| Formula | Symmetry | Functional | Ce(III) luminescence Stokes shift (est.) [eV] | Estimated FWHM of each of the two Ce³⁺ emission bands at room temperature [meV] |
|---|---|---|---|---|
| Sr3(BO3)P | P63/mmc | an estimate of Ce³⁺'s light (PBEsol ΔSCF and a learned potential's force constants) | 0.21 | 187 |
| Lu₂O₄ | C2/m, No. 12 | an estimate of Ce³⁺'s light (r²SCAN+U ΔSCF and a learned potential's force constants) | 0.51 | 312 |